Calculated properties

InAg2Ba2 (space group Immm)
functional: GGA-PBEsol
lowest optical phonon frequency at Γ (imaginary shown as negative): 67.63 cm-1
dimensionless electron–phonon coupling λ_el-ph: 0.418
electronic mean free path at T = 300 K: 4.759 nm

HfLu2N3 (space group P-3m1), on the lattice of Y2HfN3
functional: r2SCAN+SOC
density of states N(E) averaged over approximately E_F ± 0.2 eV: 0.171 states/eV per atom

Au3AsSe4 (space group P-43m)
functional: GGA-PBEsol
mean atomic volume: 21.0 Å3/atom

CdSr2O2ClBr (space group I4mm)
functional: GGA-PBEsol
electron effective mass: 0.30 mₑ

Pb4SSe2Te (space group R3m), +1.5% biaxial strain in the (11-20) plane
functional: vdW-DF-C09
ΔE vs. the undeformed cell: 3.946 meV atom⁻¹
average of the two in-plane principal stresses (tension taken as positive): 1.383 GPa

Pb3Mg2 (space group R-3m), +3.6% shear strain between [0001] and [11-20]
functional: GGA-PBEsol
lowest optical phonon frequency at Γ (imaginary shown as negative): 13.86 cm-1

HfAgGa (space group Amm2)
functional: HSE
E_form: -0.27 eV atom⁻¹

titanium arsenide (space group P-6m2), -3% biaxial strain in the (0001) plane
functional: GGA-PBEsol
calculated bandgap energy: 0.00 eV
measured: unstrained TiAs (P63/mmc): band gap 0 eV (metallic, no gap)